SnSi2O6 (C2) was studied in revPBE, where its theoretical band gap equals 3.4 eV.

CaPbZrTiO6 (Pm) (+2% biaxial strain in the (010) plane) was studied in optB88-vdW+U, where its theoretical band gap equals 3.3 eV.

LiGaSiO4 (C2/m) was studied in r²SCAN, where its theoretical band gap equals 4.4 eV.

PbSnTe2 (R-3m) was studied in HSE06, where its theoretical band gap equals 0.7 eV.

Within PBEsol, Sr2ZrSnO6 (Fm-3m) is found to have a theoretical band gap of 4.1 eV.

BaMgF2I2 (Cm) was studied in PBEsol, where its theoretical band gap equals 2.5 eV.

Within HSE06@PBE, Ta2O5 (C2/m) (-1% biaxial strain in the (001) plane) is found to have a theoretical band gap of 3.9 eV. Experimentally, Ta2O5 (phase not stated) has a band gap of 4.0 eV (n-type).

Within PBEsol, FeOCl (P2/c) is found to have a theoretical band gap of 0.2 eV. As measured, FeOCl (Pmmn) has a band gap of 1.9 eV.

MoSnS4 (Cmmm) (on the lattice of VSnS4) was studied in PBEsol, where its theoretical band gap equals 0.0 eV.

Within PBEsol, BaAg2Ga (R-3m) (+0.5% biaxial strain in the (0001) plane) is found to have a theoretical band gap of 0.0 eV.

Within PBE, Ge3C (P-4m2) (+2% uniaxial strain along [100]) is found to have a theoretical band gap of 0.0 eV.

Within optB88-vdW, Co2GeSi (P21) (+2.4% uniaxial strain along [001]) is found to have a theoretical band gap of 0.0 eV.

Within HSEsol, CuGaO2 (I4mm) (at 8 GPa) is found to have a theoretical band gap of 0.0 eV. As measured, CuGaO2 (delafossite) at ambient pressure has an optical gap of 3.6 eV (direct absorption edge).

In3Ga2AlN6 (P3m1) was studied in PBE0@PBE, where its theoretical band gap equals 2.1 eV.

Within PBEsol, ZrTa5C6 (P-3m1) (-1% biaxial strain in the (0001) plane) is found to have a theoretical band gap of 0.0 eV.

ordered Zr0.5Hf0.5O2 (I-4m2) (+1.5% biaxial strain in the (001) plane) was studied in GW (G₀W₀@PBE), where its theoretical band gap equals 5.7 eV.

Within HSE06, hexagonal Li3Sb (P63/mmc) is found to have a theoretical band gap of 1.0 eV. When it is measured, the band gap is 1.0 eV (hexagonal, n-type photocathode).

ordered In0.25Al0.75As (P-43m) (+2.25% uniaxial strain along [001]) was studied in B3LYP, where its theoretical band gap equals 2.3 eV.

Within AM05, CoNiC2 (P4/mmm) is found to have a theoretical band gap of 0.0 eV.

A sheet of ZrTiSeS3O2 (+2% biaxial strain in its plane) was studied in HSE06, where its theoretical band gap equals 1.8 eV.

In2AlP2Sb (Imm2) (+1.5% biaxial strain in the (100) plane, other dimensions held) was studied in HSE06@PBE, where its theoretical band gap equals 0.7 eV.

Within TPSS, Ge4Si5C5 (Cm) (-3.6% uniaxial strain along [100]) is found to have a theoretical band gap of 0.0 eV.

B3NP2 (Imm2) was studied in GFN1-xTB (tight binding), where its theoretical band gap equals 2.1 eV.

Within HSE06@PBE, rhombohedral GeTe is found to have a theoretical band gap of 0.6 eV. Experimentally, it has an optical gap of 0.8 eV (crystalline, approximate absorption edge, probably Burstein-shifted above the true gap).

Within PBEsol, In2Ga3AlN6 (Cm) (-1.5% biaxial strain in the (001) plane) is found to have a theoretical band gap of 1.0 eV.

Ba4Cu2O3Se3 (Cm) (on the lattice of Ba4Cu2O3S3) was studied in PBE, where its theoretical band gap equals 0.4 eV.

ordered GeS0.4Se0.6 (C2/m) (at 1 GPa) was studied in HSE06@PBE (remark: doubtful: the step to a band edge, which was taken from another method's bands, may not hold here), where its theoretical band gap equals 0.0 eV.

ilmenite-type MnNiO3 was studied in PBEsol (remark: doubtful), where its theoretical band gap equals 0.7 eV. Measurements on MnNiO3 (rhombohedral, R-3) find a band gap of 2.2 eV (nanostructure, UV-visible absorption).

ordered Hg0.5Zn0.5Te (P3m1) was studied in HSE03 (remark: doubtful: differences from other cells or methods may come from unequal k-meshes, smearings or other settings), where its theoretical band gap equals 0.7 eV.

O1-NiO2 was studied in GW (G₀W₀@PBE), where its theoretical band gap equals 1.5 eV.

Within r²SCAN, NbPt2S2Te4 (P3m1) (-1% biaxial strain in the (0001) plane) is found to have a theoretical band gap of 0.0 eV.

Within HSEsol, In2GaPAs2 (P3m1) is found to have a theoretical band gap of 0.6 eV.